Computed values

When unstrained VC (cubic, Fm-3m) is measured, the Poisson's ratio is 0.22. Within PBEsol, vanadium carbide [Fm-3m] (on the lattice of TaC) is found to have a stiffness matrix element C44 of 141.2 GPa, a highest spin moment of any atom of 0.000 μ_B, a Hill-averaged Poisson ratio of 0.127, an aggregate compressional wave velocity V<sub>P</sub> of 7.337 km/s, an isotropic aggregate V<sub>S</sub> of 4.796 km/s and a Debye temperature from elastic wave velocities of 704.2 K. ordered Al<sub>0.625</sub>In<sub>0.125</sub>Ga<sub>0.25</sub>P<sub>0.25</sub>As<sub>0.75</sub> [Pm] was studied in PBE+D4 (remark: doubtful: the result may have an error that comes from the set-up or the analysis), where its average electron effective mass equals 0.16 m₀. Within PBEsol, ordered Ge<sub>0.25</sub>Si<sub>0.75</sub>O<sub>2</sub> [C2/m] (+2% uniaxial strain along [001]) is found to have an average electron effective mass of 0.42 m₀. Experimentally, SiO2 (P3221) has a band gap of 9.0 eV (quartz, approximate). Within HSE06@PBE, low quartz (silica) is found to have a calculated energy gap of 7.4 eV. Cr<sub>2</sub>SbCl [R-3m] was studied in PET-OMat-S (machine-learned potential), where its E<sub>f</sub> equals 0.0 eV atom⁻¹. Within PBE, Ge<sub>2</sub>As<sub>2</sub>Te<sub>5</sub> [P-3m1] (-3% biaxial strain in the (0001) plane) (remark: doubtful: so small a gap may close between the k-points) is found to have a calculated energy gap of 0.0 eV. Within PBE+D3(BJ), ScLuO<sub>2</sub>Br<sub>2</sub> [P4mm] (-3.6% biaxial strain in the (001) plane, other dimensions held) (remark: without LO-TO splitting) is found to have a top zone-centre optical mode of 642 cm⁻¹. niobium(V) oxide [Pbam] (-0.5% uniaxial strain along [010]) was studied in r²SCAN (remark: doubtful: two programs disagree under PBEsol), where its b-axis length equals 12.30 Å. Fe<sub>2</sub>PBi [P-6m2] (at 2.5 GPa) was studied in CHGNet 0.3.0 (machine-learned potential), where its V/N equals 16 Å^3/atom. ordered Mg<sub>0.25</sub>Zn<sub>0.75</sub>O [I-42m] (-0.75% biaxial strain in the (100) plane) was studied in PBE, where its E<sub>strained</sub> − E<sub>unstrained</sub> equals 0.496 meV per atom and its average of the two in-plane principal stresses (tension taken as positive) equals -0.777 GPa. niobium phosphide [P-6m2] (+1% biaxial strain in the (0001) plane) was studied in PBEsol, where its V/N equals 16 Å^3/atom. ordered Zn<sub>2</sub>Ge<sub>0.5</sub>Si<sub>0.5</sub>O<sub>4</sub> [I-4] was studied in MACE-MPA-0 (machine-learned potential) (remark: without LO-TO splitting), where its top zone-centre optical mode equals 836 cm⁻¹. Within r²SCAN, Ge3Si3N8 [Pm] (+1.5% biaxial strain in the (001) plane) is found to have an average electron effective mass of 0.35 m₀. ordered CuIn<sub>0.5</sub>Ga<sub>0.5</sub>O<sub>2</sub> [P2/m] was studied in MACE-MPA-0 (machine-learned potential), where its B<sub>0</sub> equals 129 GPa. In the lab, unstrained LiTaO3 (R3c) shows a volume of 10.57 Å³/atom (293 K, diffraction). ferroelectric lithium tantalate (+2.4% biaxial strain in the (11-20) plane) was studied in LDA, where its V/N equals 11 Å^3/atom. ordered In<sub>0.25</sub>Al<sub>0.5</sub>Ga<sub>0.25</sub>P<sub>0.25</sub>As<sub>0.75</sub> [Pm] was studied in PBEsol, where its lattice parameter along the a axis equals 5.697 Å, its b-axis length equals 4.039 Å, its unit-cell parameter c equals 8.113 Å, its theoretical density equals 4.396 g/cm^3, its ⟨d<sub>NN</sub>⟩ equals 2.435 Å and its interaxial angle β in the conventional cell equals 90.08 deg. Within RPBE+D3, GaSbCl<sub>3</sub>I<sub>3</sub> [P3] is found to have an average electron effective mass of 0.83 m₀. Within PET-OMat-S (machine-learned potential), CuVO<sub>4</sub> [Imma] (+3% uniaxial strain along [001]) is found to have a V/N of 12 Å^3/atom. Within PBEsol, ordered Ga<sub>0.5</sub>In<sub>0.5</sub>P<sub>0.5</sub>Sb<sub>0.5</sub> [R3m] (-1.6% uniaxial strain along [0001]) is found to have an average lateral strain of 0.339 %. Experimentally, unstrained MgO (phase not stated) has a band gap of 7.8 eV (bulk value, approximate). Within HSE06@PBE, wurtzite magnesium oxide (+2.25% shear strain between [1-100] and [11-20]) is found to have a calculated energy gap of 5.1 eV. K2Te [Fm-3m] was studied in HSE06@PBE, where its calculated smallest valence-to-conduction band gap at the same k-point equals 2.844 eV. When Cs2TeCl6 (Fm-3m) at ambient pressure is measured, the optical gap is 3.15 eV (powder, 300 K, UV-vis absorption). Within WC, vacancy-ordered double perovskite Cs2TeCl6 [Fm-3m] (at 1 GPa) is found to have a calculated energy gap of 2.4 eV. HgMn<sub>2</sub>Te<sub>3</sub> [I-4m2] (spins alternating (100) planes) was studied in PBEsol, where its highest spin moment of any atom equals 4.104 μ_B and its E − E<sub>FM</sub> (FM-initialized reference) equals -110.2 meV per Mn atom. Within AM05, Au3Sn [P-6m2] is found to have a density of states within about 0.2 eV of the Fermi energy of 0.316 states/eV per atom and an average Fermi velocity of 11.36 10⁵ m/s. When unstrained Ba2CoMoO6 (Fm-3m) is measured, the ordered moment is 2 μB (for Co, 4 K, neutron diffraction). Within r²SCAN, Ba2CoMoO6 [Fm-3m] (+2% biaxial strain in the (001) plane, other dimensions held) is found to have a spin polarisation in the vicinity of the Fermi level of -100 % and a highest spin moment of any atom of 2.719 μ_B. Within revPBE, Zr4Nb2C3N3 [P-3m1] (P-3m1 order with 17% unlike pairs) is found to have a density of states within about 0.4 eV of the Fermi energy of 0.282 states/eV per atom. TaNb3N4 [C2] (C2 order with 38% unlike pairs) was studied in PET-OMat-S (machine-learned potential), where its E<sub>f</sub> equals -1.2 eV atom⁻¹. NiPd<sub>2</sub>CoGe<sub>4</sub> [Pm] (+1.5% uniaxial strain along [001], other dimensions held) was studied in LDA, where its density of states within about 0.2 eV of the Fermi energy equals 0.321 states/eV per atom, its E<sub>strained</sub> − E<sub>unstrained</sub> equals 2.183 meV per atom and its uniaxial stress (+ tensile, − compressive) equals 3.184 GPa. Within PBEsol, FeRuBi<sub>2</sub>O<sub>6</sub> [R3] is found to have a density of states within about 0.2 eV of the Fermi energy of 0.694 states/eV per atom, a spin polarisation in the vicinity of the Fermi level of 15.24 % and a highest spin moment of any atom of 3.598 μ_B. Within LDA, HgPbS<sub>2</sub> [P-4m2] is found to have a V/N of 29 Å^3/atom. Experiment gives unstrained Cs2LiYCl6 (Fm-3m) a density of 3.31 g/cm³. Within PBE, elpasolite CLYC [Fm-3m] (+1% biaxial strain in the (110) plane) is found to have a theoretical density of 3.150 g/cm^3, a ⟨d<sub>NN</sub>⟩ of 2.867 Å, a d<sub>min</sub>(Y–first shell) of 2.650 Å, a maximum distance from Y to its first-shell neighbors of 2.652 Å and a (110) out-of-plane strain of -0.686 %. Experimentally, CoF2 (P42/mnm) has an ordered moment of 2.57 μB (for Co, at a low temperature). rutile cobalt fluoride was studied in HSEsol, where its highest spin moment of any atom equals 2.765 μ_B.